Calculated properties

Zr2HfO6 [P-3m1, No. 164] by LDA => computed band gap 3.3 eV
CsCl-type CsAu [Pm-3m, No. 221], +1.2% [001] uniaxial strain by PBEsol => computed band gap 1.0 eV; vs measured: unstrained CsAu (Pm-3m): optical gap 2.5 eV (strong excitonic absorption threshold, weaker absorption at lower energies, optical absorption)
cubic TiS2 [Fd-3m, No. 227], (001) plane strained biaxially by +1.5% by LDA (VWN) => computed band gap 0.0 eV; vs measured: TiS2 (P-3m1): band gap 0.3 eV (give or take 0.1, an indirect gap, at an unstated temperature, by angle-resolved photoemission, on a nearly stoichiometric sample)
beta-NaFeO2-type MgSiN2, +3% uniaxial deformation along [100], cell otherwise fixed by HSE06@PBE => computed band gap 5.2 eV; vs measured: unstrained MgSiN2 (wurtzite-type superstructure, orthorhombic, Pna21): band gap 5.6 eV (powder, X-ray absorption and emission spectroscopy)